Calculated properties

Measurements on Nb5Ga4 (P63/mcm) find a volume of 16.60 Å³/atom (diffraction). Calculations on Nb5Ga4 [P63/mcm] with PBEsol, at 300 K with vibrations yield a volume at 300 K with vibrations by PBEsol of 16.35 Å³ per atom.

Calculations on Tm2Cd5Zn2 [C2/m] with PBEsol, at 300 K with vibrations yield a volume at 300 K with vibrations by PBEsol of 20.44 Å³ per atom.